First-principles data

* ZrSnS3Se (P3m1): PBE+D3(BJ) calculated minimum vertical band gap 1.275 eV
* ordered In0.25Al0.75P0.75As0.25 (Pmm2, no. 25): hybrid DFT (HSE06) calculated minimum vertical band gap 2.241 eV
* Ba3ZrPbSnO9 (Amm2, no. 38): DFT-PBE (remark: doubtful) calculated minimum vertical band gap 1.101 eV
* MgZnHf2O6 (R3), at 6 GPa: HSE06@PBE calculated minimum vertical band gap 6.612 eV
* Tl2TeCl6 (Fm-3m, no. 225), -2% uniaxial strain along [001]: PBE0@PBE calculated minimum vertical band gap 3.993 eV
* YAl2N3 (Cm, no. 8), on the lattice of InAl2N3: DFT-PBEsol calculated minimum vertical band gap 2.698 eV
* ordered W0.5Mo0.5SSe (Pm, no. 6), +2% biaxial strain in the (001) plane: HSE06@PBE calculated minimum vertical band gap 1.400 eV [observed: W0.5Mo0.5SSe (alloy, P63/mmc): optical gap = 1.74 eV (nanostructure, UV-Vis absorbance)]
* WAsBr, sheet: HSE06@PBE calculated minimum vertical band gap 1.466 eV